Calculated properties

Crystal	Space group	Case	Method	Result	experiment
NbS2 (niobium disulphide)	R-3m, No. 166	-	PBE+D3(BJ)	a-axis lattice constant 3.320 Å; unit cell dimension c 17.82 Å; mass density 4.600 g/cm^3; mean nearest-neighbour (NN) spacing 2.467 Å	NbS2 (rhombohedral, R3m): density = 4.4 g/cm³ (298 K)
YSc5N6	Pmmm, No. 47	-1% biaxial strain parallel to (001)	r²SCAN	a-axis lattice constant 3.200 Å; b 4.545 Å; unit cell dimension c 9.767 Å; mass density 4.649 g/cm^3; mean nearest-neighbour (NN) spacing 2.250 Å; minimum first-shell coordination distance d_min of N 2.232 Å	-
ZnBi2O6	Pmn21	-2.4% uniaxial strain along [010]	GGA-PBE	a-axis lattice constant 7.996 Å; b 5.708 Å; unit cell dimension c 5.476 Å; mass density 7.698 g/cm^3; mean nearest-neighbour (NN) spacing 2.110 Å; minimum first-shell coordination distance d_min of Bi 2.106 Å	-
Ca2N (calcium subnitride)	R-3m, No. 166	-	r²SCAN	a-axis lattice constant 3.601 Å; unit cell dimension c 19.29 Å; mass density 2.165 g/cm^3; mean nearest-neighbour (NN) spacing 2.425 Å	a = 3.624, c = 19.1 Å (powder diffraction)
RbYCdN2	P222, No. 16	-2.4% biaxial strain parallel to (100)	GGA-PBEsol	a-axis lattice constant 5.917 Å; b 5.973 Å; unit cell dimension c 6.520 Å; mass density 4.537 g/cm^3; mean nearest-neighbour (NN) spacing 2.447 Å; minimum first-shell coordination distance d_min of Cd 2.358 Å	-
Fe4CoNi3	I4/mmm, No. 139	uniaxially strained by -1.5% along [001]	GGA-PBEsol	a-axis lattice constant 4.997 Å; unit cell dimension c 6.873 Å; mass density 8.871 g/cm^3; mean nearest-neighbour (NN) spacing 2.464 Å; minimum first-shell coordination distance d_min of Ni 2.464 Å; maximum first-shell Ni–neighbour separation r_max 2.499 Å	-
TlAlAs2	P4/mmm, No. 123	-	GGA-PBEsol	a-axis lattice constant 3.522 Å; unit cell dimension c 6.885 Å; mass density 7.412 g/cm^3; mean nearest-neighbour (NN) spacing 2.782 Å; minimum first-shell coordination distance d_min of Al 2.789 Å; maximum first-shell Al–neighbour separation r_max 2.789 Å	-
FeAlO3	R32	at 6 GPa	GGA-PBEsol	a-axis lattice constant 4.843 Å; unit cell dimension c 13.18 Å; mass density 4.869 g/cm^3; mean nearest-neighbour (NN) spacing 1.868 Å; minimum first-shell coordination distance d_min of O 1.839 Å; maximum first-shell O–neighbour separation r_max 1.982 Å	-
KNiFeF6	C2/c, No. 15	-	PBE+U	a-axis lattice constant 10.37 Å; b 10.42 Å; unit cell dimension c 7.234 Å; angle between the a and c axes of the conventional cell 134.1 deg	-
InAg3O2	Cmme, No. 67	under 4 GPa	r²SCAN	a-axis lattice constant 6.166 Å; b 8.335 Å; unit cell dimension c 7.783 Å; mass density 7.811 g/cm^3; mean nearest-neighbour (NN) spacing 2.114 Å; minimum first-shell coordination distance d_min of Ag 2.087 Å	-
ScCu2InS4	I-4, No. 82	-	GGA-PBEsol	a-axis lattice constant 5.445 Å; unit cell dimension c 11.11 Å; mass density 4.188 g/cm^3; mean nearest-neighbour (NN) spacing 2.334 Å; minimum first-shell coordination distance d_min of S 2.292 Å; maximum first-shell S–neighbour separation r_max 2.473 Å	-
PbCdSSe	P3m1, No. 156	-	r²SCAN	a-axis lattice constant 4.064 Å; unit cell dimension c 6.997 Å; mass density 7.145 g/cm^3; mean nearest-neighbour (NN) spacing 2.855 Å; minimum first-shell coordination distance d_min of S 2.751 Å; maximum first-shell S–neighbour separation r_max 3.057 Å	-
4H-SiC	P63mc	-	GGA-PBE	a-axis lattice constant 3.093 Å; unit cell dimension c 10.12 Å; mass density 3.175 g/cm^3; mean nearest-neighbour (NN) spacing 1.894 Å; minimum first-shell coordination distance d_min of C 1.892 Å; maximum first-shell C–neighbour separation r_max 1.904 Å	a = 3.08 Å (4H, may contain about 1 at% Al, X-ray diffraction), density = 3.16 g/cm³ (4H)
InTe	P63/mmc	-2.4% biaxial strain in the (0001) plane	PBE+D3(BJ)	a-axis lattice constant 4.209 Å; unit cell dimension c 17.77 Å; mass density 5.906 g/cm^3; mean nearest-neighbour (NN) spacing 2.807 Å; minimum first-shell coordination distance d_min of Te 2.837 Å; maximum first-shell Te–neighbour separation r_max 2.837 Å	unstrained InTe (tetragonal, I4/mcm): density = 6.29 g/cm³
ScAlO3 (scandium orthoaluminate)	I4/mcm, No. 140	-	GGA-PBE	a-axis lattice constant 5.158 Å; unit cell dimension c 7.184 Å; mass density 4.168 g/cm^3; mean nearest-neighbour (NN) spacing 1.921 Å	ScAlO3 (perovskite, Pnma): density = 4.28 g/cm³
elemental silicon-XII	-	-0.5% biaxial strain parallel to (0001)	GGA-PBEsol	a-axis lattice constant 9.322 Å; unit cell dimension c 5.623 Å; mass density 2.645 g/cm^3; mean nearest-neighbour (NN) spacing 2.351 Å; minimum first-shell coordination distance d_min of Si 2.351 Å; maximum first-shell Si–neighbour separation r_max 2.417 Å	Si (Fd-3m): density = 2328 kg/m³, or 2.328 g/cm³ (300 K, n-type)
Nb3Mo2CN4	Amm2, No. 38	-	GGA-PBE	a-axis lattice constant 2.855 Å; b 2.939 Å; unit cell dimension c 25.42 Å; mass density 8.388 g/cm^3; mean nearest-neighbour (NN) spacing 2.211 Å; minimum first-shell coordination distance d_min of Mo 2.194 Å	-
PbGeCSi	P3m1, No. 156	under 3 GPa	rev-vdW-DF2	a-axis lattice constant 3.546 Å; unit cell dimension c 21.44 Å; mass density 6.827 g/cm^3; mean nearest-neighbour (NN) spacing 2.213 Å; minimum first-shell coordination distance d_min of Ge 2.301 Å; maximum first-shell Ge–neighbour separation r_max 2.437 Å	-
TaW6	I4/mmm, No. 139	-	GGA-PBE	a-axis lattice constant 3.198 Å; unit cell dimension c 22.46 Å; mass density 18.56 g/cm^3; mean nearest-neighbour (NN) spacing 2.758 Å; minimum first-shell coordination distance d_min of W 2.749 Å; maximum first-shell W–neighbour separation r_max 2.804 Å	-
AgAlB4C4	P2/m, No. 10	-	GGA-PBE	a-axis lattice constant 4.716 Å; b 2.767 Å; unit cell dimension c 7.647 Å; mass density 3.884 g/cm^3; mean nearest-neighbour (NN) spacing 1.686 Å; angle between the a and c axes of the conventional cell 104.4 deg	-
InAlPAs	Pmm2, No. 25	+2.4% biaxial strain parallel to (001)	GGA-PBE	a-axis lattice constant 4.207 Å; b 4.237 Å; unit cell dimension c 5.702 Å; mass density 4.046 g/cm^3; mean nearest-neighbour (NN) spacing 2.498 Å; minimum first-shell coordination distance d_min of P 2.445 Å	-
Mg4SeTe3	P-4m2, No. 115	-	r²SCAN	a-axis lattice constant 4.486 Å; unit cell dimension c 12.59 Å; mass density 3.664 g/cm^3; mean nearest-neighbour (NN) spacing 2.721 Å	-
SrHfZn6Ge3	P-6, No. 174	-	GGA-PBEsol	a-axis lattice constant 7.473 Å; unit cell dimension c 3.974 Å; mass density 7.571 g/cm^3; mean nearest-neighbour (NN) spacing 2.605 Å; minimum first-shell coordination distance d_min of Zn 2.505 Å; maximum first-shell Zn–neighbour separation r_max 2.954 Å	-
BaPb	Cmcm, No. 63	-	GGA-PBEsol	a-axis lattice constant 5.297 Å; b 12.68 Å; unit cell dimension c 4.799 Å; mass density 7.101 g/cm^3; mean nearest-neighbour (NN) spacing 3.375 Å	a = 5.29, b = 12.6, c = 4.78 Å (on the paper's own axes)